Calculated properties

According to revPBE+SOC, monoclinic TiMo₃N₄ [#12] has a density of states within about 0.2 eV of the Fermi level of 0.397 states/eV per atom.
According to DFT-LDA, orthorhombic Zn₃SiTe [#47] has a density of states within about 0.2 eV of the Fermi level of 0.285 states/eV per atom.
At the DFT (PBE) level, cubic SrPbTiSnSe₆ [#216] shows a density of states within about 0.2 eV of the Fermi level of 0.513 states/eV per atom.
At the DFT (PBE) level, cubic Mo₂Al [#225] shows a density of states within about 0.2 eV of the Fermi level of 1.289 states/eV per atom and a mean Fermi velocity of 3.293 10⁵ m/s.
At the DFT-LDA level, monoclinic CoPd₃Ge₂Si₂ [#6] (at p = 6 GPa) shows a density of states within about 0.2 eV of the Fermi level of 0.277 states/eV per atom.
According to DFT (PBE), rock-salt yttrium bismuthide has a density of states within about 0.2 eV of the Fermi level of 0.152 states/eV per atom, a mean Fermi velocity of 7.429 10⁵ m/s, a shear modulus (Hill average) of 30.60 GPa, a Young's modulus (Hill average) of 77.19 GPa, an elastic constant C11 of 129.5 GPa and an elastic constant C12 of 16.03 GPa.
According to WC, hexagonal Ni₄HgGe [#187] has a density of states within about 0.2 eV of the Fermi level of 0.696 states/eV per atom.
According to rev-vdW-DF2, Al2Ga3N3P2 [R3m] (remark: doubtful) has a density of states within about 0.2 eV of the Fermi level of 0.078 states/eV per atom.
At the r2SCAN meta-GGA level, tetragonal SnSe (tin monoselenide) [#131] (in the unit cell of PtSe) (remark: doubtful) shows a density of states within about 0.2 eV of the Fermi level of 0.472 states/eV per atom.
At the DFT (PBEsol) level, orthorhombic TiCr₃N₂ [#44] (remark: doubtful: this method may have relaxed the cell to another structure than the given one) shows a density of states within about 0.2 eV of the Fermi level of 0.839 states/eV per atom.
According to DFT (PBEsol), orthorhombic GeSiCSn [#25] (at p = 4 GPa) has a density of states within about 0.2 eV of the Fermi level of 0.250 states/eV per atom and a mean Fermi velocity of 8.670 10⁵ m/s.
According to r²SCAN+rVV10, ZrWSi2 [Pmmm] (at 6 GPa) has a density of states within about 0.2 eV of the Fermi level of 0.508 states/eV per atom and a mean Fermi velocity of 5.842 10⁵ m/s.
At the DFT (PBEsol) level, Th3Si2 [P4/mbm] (+1% biaxial strain in the (100) plane) shows a density of states within about 0.2 eV of the Fermi level of 0.837 states/eV per atom, an energy relative to the unstrained cell of 2.936 meV/atom and a mean in-plane stress, positive in tension of 1.776 GPa.
At the DFT (PBEsol) level, Hf2TiN2O [I4/mmm] (at 4 GPa) shows a density of states within about 0.2 eV of the Fermi level of 0.453 states/eV per atom.
Measurements on YCo5 (P6/mmm) find an ordered moment of 1.77 μB (for Co, polarized neutron diffraction). At the AM05 level, CaCu5-type YCo₅ shows a density of states within about 0.2 eV of the Fermi level of 1.596 states/eV per atom, a spin polarisation near the Fermi level of -76.25 % and a largest spin moment on one atom of 1.450 μB.
At the optB88-vdW level, hexagonal Ru₅Ni [#187] shows a density of states within about 0.2 eV of the Fermi level of 0.956 states/eV per atom.